{"formula": "NaNCO", "sg": "No. 160", "xc": "WC", "heat of formation [eV per atom]": -0.95, "experiment": "formation enthalpy = -405 kJ/mol (298.15 K, critically evaluated thermochemical data)"}
{"formula": "CuAl2-type AgIn2", "xc": "PBEsol", "heat of formation [eV per atom]": -0.05}
{"formula": "Cu2RhPt", "sg": "No. 99", "xc": "PBEsol", "heat of formation [eV per atom]": -0.01}
{"formula": "ordered Sc0.5In0.5N", "sg": "No. 156", "xc": "PBEsol", "heat of formation [eV per atom]": -0.90}
{"formula": "Ti2NbB6", "sg": "No. 166", "xc": "PBEsol", "heat of formation [eV per atom]": -1.03}
{"formula": "TiNb2N3", "sg": "No. 187", "xc": "LDA", "heat of formation [eV per atom]": -1.67}
{"formula": "NiCuAl3", "sg": "No. 156", "xc": "PBE", "heat of formation [eV per atom]": -0.42}
{"formula": "Ti3W3Al2", "sg": "No. 155", "xc": "PET-OMat-S (machine-learned potential)", "heat of formation [eV per atom]": -0.17}
{"formula": "RbLuS2", "sg": "No. 166", "xc": "LDA", "heat of formation [eV per atom]": -1.98}
{"formula": "ordered AlSb0.5P0.5", "sg": "No. 166", "xc": "r2SCAN", "heat of formation [eV per atom]": -0.15}
{"formula": "ZnIn2", "sg": "No. 225", "xc": "PBEsol", "heat of formation [eV per atom]": 0.04}
{"formula": "NbMo", "sg": "No. 129", "case": "superlattice, 2/2 stacking", "xc": "MACE-MPA-0 (machine-learned potential)", "heat of formation [eV per atom]": -0.08}
{"formula": "inverse perovskite Sc3AlN", "xc": "LDA", "heat of formation [eV per atom]": -1.28}
{"formula": "TaW2Mo", "sg": "No. 216", "xc": "PBE+SOC", "heat of formation [eV per atom]": -0.10}
{"formula": "ordered CuBr0.75Cl0.25", "sg": "No. 215", "xc": "PBE+SOC", "remark": "doubtful: it includes the strain energy of another functional's geometry", "heat of formation [eV per atom]": -0.37}
{"formula": "CdMgS2", "sg": "P3m1", "xc": "WC", "heat of formation [eV per atom]": -1.04}
{"formula": "Be5Co", "sg": "F-43m", "xc": "PBEsol", "heat of formation [eV per atom]": -0.18}
{"formula": "germania (GeO2)", "sg": "No. 9", "xc": "revTPSS", "remark": "doubtful: it includes the strain energy of another functional's geometry", "heat of formation [eV per atom]": -1.49, "experiment": "GeO2 (hexagonal, P3121): formation enthalpy = -132.6 kcal/mol"}
{"formula": "LaSnPb2", "sg": "No. 123", "xc": "PET-OMAD-S (machine-learned potential)", "heat of formation [eV per atom]": -0.44}
{"formula": "HfAl2", "sg": "No. 191", "xc": "PET-MAD-S 1.6 (machine-learned potential)", "heat of formation [eV per atom]": -0.44}
{"formula": "Sr5Pb3", "sg": "I4/mmm", "xc": "SCAN", "remark": "doubtful: it includes the strain energy of another functional's geometry", "heat of formation [eV per atom]": -0.50}
{"formula": "LuAuGe", "sg": "No. 186", "xc": "PBEsol", "heat of formation [eV per atom]": -0.81}
{"formula": "Pt2Al3", "sg": "No. 164", "xc": "LDA", "remark": "doubtful: it includes the strain energy of another functional's geometry", "heat of formation [eV per atom]": -1.01, "experiment": "formation enthalpy = -475 kJ/mol (quoted from the de Boer and Pretorius compilations)"}
{"formula": "rock-salt lanthanum antimonide", "xc": "PBE", "heat of formation [eV per atom]": -1.28, "experiment": "formation enthalpy = -261.1 kJ/mol (300 K, direct-reaction isoperibol calorimetry)"}